1. Sn(OH)Br in C2/m: r²SCAN+rVV10 cell volume per atom 18.4 A^3/atom
2. Sr2AlS3 in P-31m: DFT-r2SCAN cell volume per atom 26.4 A^3/atom
3. VNbSiO₅ in #15: r²SCAN+U cell volume per atom 12.2 A^3/atom
4. AlSc₂FeCoO₇ in #186: r²SCAN+U cell volume per atom 11.0 A^3/atom
5. ScPdZnF₇ in #1: DFT-r2SCAN cell volume per atom 14.1 A^3/atom
6. Sc₂Si in #127: DFT-r2SCAN cell volume per atom 21.5 A^3/atom
7. AuHgTe₂ in #166: DFT-r2SCAN cell volume per atom 26.1 A^3/atom
8. Mg₂Ag₂SiO₅ in #72: DFT-r2SCAN cell volume per atom 13.1 A^3/atom
9. LaSbTe3 in Cmcm: r²SCAN+rVV10 cell volume per atom 33.3 A^3/atom
10. chalcopyrite FeCuSe₂: DFT-r2SCAN cell volume per atom 21.1 A^3/atom; vs lab value: FeCuSe2 (P-42c): volume 21.12 Å³/atom (diffraction)
11. GeSi₂Se₆ in #43: r²SCAN+rVV10 cell volume per atom 28.0 A^3/atom
12. Ti₃InN₃ in #129: r²SCAN+rVV10 cell volume per atom 12.1 A^3/atom
13. ScCu₃O₃ in #17: DFT-r2SCAN cell volume per atom 12.1 A^3/atom
14. CaGeO3 in R-3c: DFT-r2SCAN cell volume per atom 10.4 A^3/atom; vs lab value: CaGeO3 (Pnma): volume 10.32 Å³/atom (diffraction)
15. AlInBaSi in #38: DFT-r2SCAN cell volume per atom 26.5 A^3/atom
16. Bi₂O₅S in #62: r²SCAN+rVV10 cell volume per atom 13.9 A^3/atom
17. Si₃B₄ in #2: DFT-r2SCAN cell volume per atom 12.7 A^3/atom
18. HfNi₂O₅ in #155: r²SCAN+U cell volume per atom 14.5 A^3/atom
19. perovskite RhLaO₃: DFT-HSE06 cell volume per atom 12.4 A^3/atom; vs lab value: volume 12.43 Å³/atom (294 K, diffraction)
20. As2Te3 in P21/c, no spin: r²SCAN+rVV10 cell volume per atom 30.9 A^3/atom; vs lab value: As2Te3 (C2/m): volume 28.45 Å³/atom (diffraction)
21. InAlO₂H₂F₄ in #74: DFT-HSE06 cell volume per atom 14.5 A^3/atom
22. SnScBiO₅ in #33: r²SCAN+rVV10 cell volume per atom 12.8 A^3/atom
23. TaIrO₅ in #65: r²SCAN+rVV10 cell volume per atom 11.7 A^3/atom
24. CrMoTaC in #129: DFT-r2SCAN cell volume per atom 12.8 A^3/atom
25. TcNiSi2 in P4/mmm: DFT-r2SCAN cell volume per atom 12.0 A^3/atom
26. Sc₂GeS₅ in #25: r²SCAN+rVV10 cell volume per atom 21.4 A^3/atom
27. NiTaN2 in C2/m: DFT-r2SCAN cell volume per atom 12.2 A^3/atom
28. Sc₂Mn₂S₅ in #12: r²SCAN+rVV10 cell volume per atom 19.5 A^3/atom
29. Zr2CO6 in P-1: r²SCAN+rVV10 cell volume per atom 12.5 A^3/atom
30. LaPd3 in P63/mmc: DFT-r2SCAN cell volume per atom 18.8 A^3/atom; vs lab value: LaPd3 (Pm-3m): volume 18.98 Å³/atom (diffraction)
31. CaVO3 in P21/m: DFT-r2SCAN cell volume per atom 14.6 A^3/atom
32. Cu₂FeHf in #160: DFT-r2SCAN cell volume per atom 13.8 A^3/atom